Simulation summary

formula; space group; system; experiment; method; remark; result
barium chloride; Pnma; -; density 3.888 g/cm³ (orthorhombic C23), a = 7.878, b = 4.736, c = 9.436 Å (polycrystal, 295 K, X-ray diffraction, on the paper's own axes); PBEsol; -; "mass per unit volume 4.085 g/cm³; average nearest-neighbor distance 3.079 Å; unit-cell parameter a 7.761 Å; cell length b 4.675 Å; cell length c 9.331 Å; average distance from the Cl site to its first coordination shell 3.383 Å"
W2Mo2Se3Te5; P3m1; -; -; rev-vdW-DF2; -; CBM effective mass 0.46 m_0
TaTiS4; -; sheet; -; PBEsol; -; "average nearest-neighbor distance 2.438 Å; thickness between the outermost atoms 3.072 Å; unit-cell parameter a 3.290 Å; cell length b 5.709 Å; average distance from the Ti site to its 6 nearest neighbors 2.437 Å"
TiCu; P-6m2; -; TiCu (P4/nmm): formation enthalpy -22.25 kJ/mol (calorimetry); SCAN; -; formation energy 0.11 eV per atom
Mo2N; I41/amd; +2.4% biaxial strain in the (001) plane; -; PBE; -; N(E) within ~0.2 eV of E_F 0.675 states/eV per atom
MgZr2N3Br; P4/mmm; -; -; PET-OMAD-S (machine-learned potential); -; lowest q = 0 optical phonon frequency ν_opt (minus sign if imaginary) 53.01 cm^-1
CaSrZr2O6; Amm2; -; -; MACE-MPA-0 (machine-learned potential); -; mean atomic volume 14.9 A^3/atom
CoCu2Al2; R3m; +1% biaxial strain in the (0001) plane; -; PBE; -; (0001) out-of-plane strain -0.637 %
Ga6AlP3As4; R3m; -; -; PET-OMat-S (machine-learned potential); -; bulk modulus B 66 GPa
Na2AuP; Cmcm; -0.5% uniaxial strain along [001]; -; PET-MAD-S 1.6 (machine-learned potential); -; lowest q = 0 optical phonon frequency ν_opt (minus sign if imaginary) 56.09 cm^-1
Ba2ZrPbO6; P4/mmm; -1% (110) biaxial strain; -; vdW-DF-C09; -; CBM effective mass 0.28 m_0
YAlN2; P3m1; -; -; SevenNet-l3i5+D3(BJ) (machine-learned potential); -; lowest q = 0 optical phonon frequency ν_opt (minus sign if imaginary) 162.7 cm^-1
Cd2Zn3S3Te2; R3m; +0.5% (11-20) biaxial strain; -; PBEsol; -; "energy difference ΔE with respect to the unstrained lattice 0.210 meV atom⁻¹; average in-plane normal stress (+ tensile, − compressive) 0.414 GPa"
Ga3AsSb2; I-4m2; uniaxial [001] strain of -2.4%; -; PBEsol; doubtful: differences from other cells or methods may come from unequal k-meshes, smearings or other settings; lowest q = 0 optical phonon frequency ν_opt (minus sign if imaginary) 50.99 cm^-1
TlAgSe; P4/mmm; at 15 GPa; TlAgSe (Pnma) at ambient pressure: volume 25.11 Å³/atom (diffraction); PBEsol; -; mean atomic volume 22.3 A^3/atom
TiCoNi2Si8; Cmmm; -; -; r2SCAN; -; N(E) within ~0.4 eV of E_F 0.324 states/eV per atom
graphite (carbon); P6_3/mmc; +2.25% shear, axes [1-100] and [11-20]; -; rVV10; -; "energy difference ΔE with respect to the unstrained lattice 6.013 meV atom⁻¹; shear stress 9.614 GPa"
SnGeSi3; R3m; +2% (0001) biaxial strain; -; PBEsol; -; (0001) out-of-plane strain -0.839 %
CuSbSe2; P21/m; -; -; PBE+D3(BJ); -; relative energy E_rel (reference: P4mm structure) -118.4 meV atom⁻¹
Ga2S2Se; Imm2; +2.4% (100) biaxial strain; -; PBEsol; -; "energy difference ΔE with respect to the unstrained lattice 5.030 meV atom⁻¹; average in-plane normal stress (+ tensile, − compressive) 1.583 GPa"
nickel cobalt sulfide; Fd-3m; uniaxial [001] strain of -1.5%; unstrained NiCo2S4 (spinel, Fd-3m): band gap 0 eV (metallic, no gap); PBEsol; -; calculated E_g 0.00 eV
beta-tin nitride; -; -; -; PBEsol; -; mean atomic volume 16.6 A^3/atom
Sr2LuFeO5; Ima2; -; -; r2SCAN; -; largest local magnetic moment (spin contribution) 3.920 μ_B
Mg6S5Te; P3m1; -; -; PBEsol; doubtful; "ε_∞ (isotropic average) 4.489; directionally averaged long-wavelength refractive index 2.119"
YSc2InN4; I4/mmm; -; -; PET-MAD-S 1.6+D3(BJ) (machine-learned potential); -; mean atomic volume 12.4 A^3/atom
Sb2Se2Te; R3m; +3% biaxial strain in the (0001) plane, other dimensions held; -; optB88-vdW; -; calculated E_g 0.22 eV
In2Ga2P3As; R3m; uniaxial [0001] strain of +3%; -; HSE06; -; calculated E_g 0.78 eV
CdZnTe2; P3m1; -; -; PBEsol; -; lowest q = 0 optical phonon frequency ν_opt (minus sign if imaginary) 30.84 cm^-1
TiTa2W3; P2/m; -1.2% (100) biaxial strain; -; EAM (force field); -; "energy difference ΔE with respect to the unstrained lattice 6.342 meV atom⁻¹; average in-plane normal stress (+ tensile, − compressive) -5.101 GPa"
Ba2HfZrO6; P4/mmm; -1.5% strain along the [110] axis, no transverse cell relaxation; -; TPSS; -; calculated minimum direct band gap 3.620 eV
LiCrS2; P-3m1; -; density 3.26 g/cm³ (ordered NiAs type, X-ray density, X-ray diffraction), a = 3.464, c = 6.037 Å; PBEsol; not the ground state; "mass per unit volume 3.357 g/cm³; average nearest-neighbor distance 2.434 Å; unit-cell parameter a 3.454 Å; cell length c 5.890 Å; average distance from the Cr site to its 6 nearest neighbors 2.386 Å"
TiSiC2; P6_3mc; -; -; PBE; -; "unit-cell parameter a 3.237 Å; cell length c 10.41 Å; mass per unit volume 3.515 g/cm³; average nearest-neighbor distance 1.925 Å; shortest C–neighbor distance in the first coordination shell 1.886 Å; distance from C to its farthest first-shell neighbor 2.122 Å"